Simulation summary

Compound & Space group & Case & experimental value & Method & Result \\
\hline
yttrium cobalt nickel germanide Y$_2$CoNi$_4$Ge$_3$ & P$\bar{4}$m2 & - & - & r²SCAN & E$_f$ -0.63 eV per atom \\
vanadium germanide VGe$_2$ & P6$_2$22 & (11$\bar{2}$0) in-plane biaxial strain of +3.6%, no out-of-plane cell relaxation & - & MACE-MPA-0 (machine-learned potential) & strain energy E$_s$ 41.01 meV per atom; mean in-plane stress σ$_∥$ (positive = tensile) 10.94 GPa \\
Co4In3Ni3 & P3m1 & - & - & PBEsol & E$_f$ 0.40 eV per atom \\
zirconium sulfide ZrS$_3$ & Cmcm & [001] axis strained uniaxially by +0.5% & - & LDA & CBM effective mass 0.70 m₀ \\
W-Cu compound WCu$_3$ & Fm$\bar{3}$m & (001) biaxial strain, ε = -2.4% & - & PET-OMat-S (machine-learned potential) & atomic volume 12.8 Å3/atom \\
LuBiSi$_2$O$_7$ & C2 & - & - & vdW-DF-cx & calculated energy band gap 3.33 eV \\
tantalum arsenide TaAs & I4$_1$md & [100] axis strained uniaxially by -1% & unstrained TaAs (I41md): a = 3.431, c = 11.625 Å & r²SCAN & c lattice constant 11.78 angstrom; mass per unit volume 12.27 g cm⁻³; mean NN distance 2.609 angstrom; minimum first-shell distance around As 2.606 angstrom; distance from As to its farthest first-shell neighbor 2.615 angstrom; ⟨ε$_⊥$⟩ 0.365 % \\
MgZn$_6$S$_6$Se & R3m & (0001) biaxial strain, ε = +1% & - & r²SCAN & calculated smallest direct gap 2.187 eV \\